Calculations on HfNbCrN$_3$ (hafnium niobium chromium nitride) in C2/m, No. 12 with r2SCAN (remark: not the ground state) yield a density of 9.507 g/cm³, a mean distance to the nearest neighbour of 2.141 Å, a lattice constant a of 5.445 Å, a lattice constant b of 9.250 Å, a lattice constant c of 5.396 Å and a β of the conventional cell of 110.0 °.
With r2SCAN, we obtain for CdSnCu2O4 in Pmm2 a density of 5.801 g/cm³, a mean distance to the nearest neighbour of 2.004 Å, a lattice constant a of 5.448 Å, a lattice constant b of 5.562 Å, a lattice constant c of 3.988 Å and a mean distance from the Cu site to its 4 nearest neighbours of 1.936 Å.
With r2SCAN, we obtain for Pb2H3Cl in P-3m1 a density of 7.396 g/cm³, a mean distance to the nearest neighbour of 2.407 Å, a lattice constant a of 4.118 Å, a lattice constant c of 6.925 Å and a mean distance from the Cl site to its 14 nearest neighbours of 3.378 Å.
With r²SCAN+rVV10, we obtain for IrTe$_6$Br$_3$ in R$\bar{3}$c, No. 167 a density of 6.396 g/cm³, a mean distance to the nearest neighbour of 2.755 Å, a lattice constant a of 14.79 Å, a lattice constant c of 9.845 Å and a mean distance from the Br site to its 2 nearest neighbours of 2.932 Å. Experimentally, it has a = 14.624, c = 9.848 Å (X-ray cell quoted from ICSD 423673).
With r2SCAN, we obtain for CoGa$_2$O$_6$ (cobalt gallium oxide) in Pnnm, No. 58 a density of 5.337 g/cm³, a mean distance to the nearest neighbour of 1.851 Å, a lattice constant a of 4.495 Å, a lattice constant b of 4.946 Å, a lattice constant c of 8.240 Å and a mean distance from the Co site to its 6 nearest neighbours of 1.833 Å.
With PBEsol, we obtain for the Co-Cu-Ag compound Co$_5$Cu$_2$Ag$_7$ in P4/mmm, No. 123 a density of 10.13 g/cm³, a mean distance to the nearest neighbour of 2.670 Å, a lattice constant a of 2.670 Å, a lattice constant c of 27.04 Å and a mean distance from the Ag site to its first shell of neighbours of 2.747 Å.
With r2SCAN, we obtain for BeHg$_3$STe$_3$ in Amm2, No. 38 a density of 7.194 g/cm³, a mean distance to the nearest neighbour of 2.525 Å, a lattice constant a of 4.358 Å, a lattice constant b of 8.744 Å, a lattice constant c of 12.43 Å and a mean distance from the Be site to its 4 nearest neighbours of 2.495 Å.
With r2SCAN, we obtain for the Hf-Mn-Pt-Rh compound HfMnPtRh in F$\bar{4}$3m, No. 216 a density of 13.64 g/cm³, a mean distance to the nearest neighbour of 2.759 Å, a lattice constant a of 6.372 Å and a mean distance from the Pt site to its 8 nearest neighbours of 2.759 Å.
With r2SCAN, we obtain for Ta2MoPd9 in P4/mmm a density of 12.70 g/cm³, a mean distance to the nearest neighbour of 2.727 Å, a lattice constant a of 3.952 Å, a lattice constant c of 11.85 Å and a mean distance from the Mo site to its 12 nearest neighbours of 2.837 Å.
Calculations on BeCd$_3$TeS$_3$ in Amm2, No. 38 with HSE06 yield a density of 4.817 g/cm³, a mean distance to the nearest neighbour of 2.367 Å, a lattice constant a of 4.133 Å, a lattice constant b of 8.121 Å and a mean distance from the Cd site to its 4 nearest neighbours of 2.592 Å.
With r2SCAN, we obtain for Hf$_3$ScBi$_2$As$_2$ (hafnium scandium bismuth arsenide) in P3m1, No. 156 a density of 10.51 g/cm³, a mean distance to the nearest neighbour of 2.759 Å, a lattice constant a of 3.945 Å, a lattice constant c of 13.46 Å and a mean distance from the Sc site to its 3 nearest neighbours of 2.699 Å.
With r2SCAN, we obtain for Zr$_4$TiC$_2$Se in P$\bar{6}$m2, No. 187 a density of 6.274 g/cm³, a mean distance to the nearest neighbour of 2.469 Å, a lattice constant a of 3.369 Å, a lattice constant c of 13.88 Å and a mean distance from the Ti site to its 12 nearest neighbours of 3.241 Å.
With r2SCAN, we obtain for Ca$_3$MgZn$_2$N$_2$Bi$_2$ in Pm, No. 6 a density of 5.563 g/cm³, a mean distance to the nearest neighbour of 2.248 Å, a lattice constant a of 6.979 Å, a lattice constant b of 3.973 Å, a lattice constant c of 8.146 Å and a β of the conventional cell of 107.6 °.
With r2SCAN, we obtain for the La-Al-Bi compound LaAlBi$_2$ in P6/mmm, No. 191 a density of 8.073 g/cm³, a mean distance to the nearest neighbour of 3.032 Å, a lattice constant a of 13.82 Å, a lattice constant c of 4.356 Å and a mean distance from the Al site to its 2 nearest neighbours of 2.549 Å.
With r2SCAN, we obtain for Y3Ru2Zn4 in C2/m a density of 6.938 g/cm³, a mean distance to the nearest neighbour of 2.665 Å, a lattice constant a of 10.85 Å, a lattice constant b of 4.134 Å, a lattice constant c of 8.607 Å and a β of the conventional cell of 115.1 °.
With PBEsol, we obtain for CaEu$_2$Al$_6$Ge$_6$ (calcium europium aluminum germanide) in P$\bar{3}$1m, No. 162 a density of 4.896 g/cm³, a mean distance to the nearest neighbour of 2.634 Å, a lattice constant a of 7.269 Å, a lattice constant c of 6.980 Å and a mean distance from the Ca site to its 6 nearest neighbours of 3.017 Å.
With r2SCAN, we obtain for SrNiPdGe (strontium nickel palladium germanide) in P$\bar{6}$m2, No. 187 a density of 6.575 g/cm³, a mean distance to the nearest neighbour of 2.628 Å, a lattice constant a of 4.237 Å, a lattice constant c of 10.57 Å and a mean distance from the Ge site to its 6 nearest neighbours of 2.489 Å.
Calculations on Ba$_2$TcO$_4$ (barium technetium oxide) in I4/mmm, No. 139 with r2SCAN yield a density of 6.820 g/cm³, a mean distance to the nearest neighbour of 2.219 Å, a lattice constant a of 3.949 Å, a lattice constant c of 13.63 Å and a mean distance from the Ba site to its 9 nearest neighbours of 2.794 Å. Experiment gives it a = 4.011, c = 13.4 Å (X-ray powder diffraction).
With rev-vdW-DF2, we obtain for CuBiO$_2$ (copper bismuth oxide) in Pma2, No. 28 (at 10 GPa) a density of 9.755 g/cm³, a mean distance to the nearest neighbour of 2.178 Å, a shortest distance from Bi to its first shell of neighbours of 2.155 Å, a longest distance from Bi to its first shell of neighbours of 2.279 Å and a change in volume of -22.21 %.
Calculations on Zn$_2$SeO in P$\bar{4}$m2, No. 115 with HSE06 yield a density of 5.633 g/cm³, a mean distance to the nearest neighbour of 2.184 Å, a lattice constant a of 3.727 Å, a lattice constant c of 9.579 Å and a mean distance from the O site to its 4 nearest neighbours of 2.051 Å.
With r2SCAN, we obtain for Sr$_2$NiReO$_6$ (strontium nickel rhenium oxide) in I4/m, No. 87 a density of 7.031 g/cm³, a mean distance to the nearest neighbour of 2.072 Å, a lattice constant a of 5.514 Å, a lattice constant c of 8.019 Å and a mean distance from the Ni site to its 6 nearest neighbours of 2.035 Å. As measured, Sr2NiReO6 (I4/m) has a = 5.545, c = 7.918 Å (neutron diffraction).
With r2SCAN, we obtain for Hg$_3$CdS$_2$Se$_2$ in R$\bar{3}$m, No. 166 a density of 8.726 g/cm³, a mean distance to the nearest neighbour of 2.801 Å, a lattice constant a of 3.969 Å, a lattice constant c of 39.19 Å and a mean distance from the Hg site to its 6 nearest neighbours of 2.836 Å.
With r2SCAN, we obtain for Pb$_2$In$_2$O$_5$ (lead indium oxide) in Immm, No. 71 a density of 5.439 g/cm³, a mean distance to the nearest neighbour of 2.079 Å, a lattice constant a of 4.023 Å, a lattice constant b of 6.216 Å, a lattice constant c of 17.68 Å and a mean distance from the In site to its 3 nearest neighbours of 1.981 Å.
Calculations on NaIn$_2$TiCl$_6$ (sodium indium titanium chloride) in R$\bar{3}$, No. 148 with PBEsol yield a density of 3.343 g/cm³, a mean distance to the nearest neighbour of 2.584 Å, a lattice constant a of 7.319 Å, a lattice constant c of 16.48 Å and a mean distance from the Na site to its 6 nearest neighbours of 2.761 Å.
Calculations on the La-Zr-Pd compound LaZr$_2$Pd$_2$ in I4/mmm, No. 139 with r2SCAN yield a density of 7.501 g/cm³, a mean distance to the nearest neighbour of 2.868 Å, a lattice constant a of 4.678 Å, a lattice constant c of 10.81 Å and a mean distance from the Pd site to its 5 nearest neighbours of 2.701 Å.
With r2SCAN, we obtain for AgHgAl$_2$O$_4$ (silver mercury aluminum oxide) in P$\bar{6}$m2, No. 187 a density of 7.630 g/cm³, a mean distance to the nearest neighbour of 2.001 Å, a lattice constant a of 2.889 Å, a lattice constant c of 12.84 Å and a mean distance from the Hg site to its 2 nearest neighbours of 2.440 Å.
With r²SCAN+rVV10, we obtain for PbNi$_2$Br$_6$ (lead nickel bromide) in P$\bar{3}$1m, No. 162 a density of 5.342 g/cm³, a mean distance to the nearest neighbour of 2.628 Å, a lattice constant a of 6.724 Å, a lattice constant c of 6.384 Å and a mean distance from the Pb site to its 6 nearest neighbours of 2.970 Å.
Calculations on the Ti-Ni-Li compound Ti$_2$NiLi$_5$ in I4/mmm, No. 139 with r2SCAN yield a density of 2.585 g/cm³, a mean distance to the nearest neighbour of 2.609 Å, a lattice constant a of 3.690 Å, a lattice constant c of 17.85 Å and a mean distance from the Li site to its 12 nearest neighbours of 2.775 Å.
With PBEsol, we obtain for the Ca-Pb compound CaPb$_3$ in Pm$\bar{3}$m, No. 221 (-2% biaxial strain in the (001) plane) a density of 9.697 g/cm³, a mean distance to the nearest neighbour of 3.372 Å, a shortest distance from Pb to its first shell of neighbours of 3.372 Å, a longest distance from Pb to its first shell of neighbours of 3.448 Å and a strain normal to the (001) plane of 2.382 %.
Calculations on YbAg2P2 in P-3m1 with PBEsol yield a density of 8.009 g/cm³, a mean distance to the nearest neighbour of 2.565 Å, a lattice constant a of 4.092 Å, a lattice constant c of 6.445 Å and a mean distance from the Ag site to its 4 nearest neighbours of 2.531 Å.
With r2SCAN, we obtain for HfZr$_2$CrC$_4$ (hafnium zirconium chromium carbide) in C2/m, No. 12 a density of 8.015 g/cm³, a mean distance to the nearest neighbour of 2.245 Å, a lattice constant a of 10.65 Å, a lattice constant b of 3.267 Å, a lattice constant c of 5.571 Å and a β of the conventional cell of 99.71 °.
With r²SCAN+D3(BJ), we obtain for In$_4$Ge$_4$Te$_3$S in Pm, No. 6 a density of 5.399 g/cm³, a mean distance to the nearest neighbour of 2.608 Å, a lattice constant a of 7.123 Å, a lattice constant b of 4.127 Å, a lattice constant c of 12.41 Å and a β of the conventional cell of 100.9 °.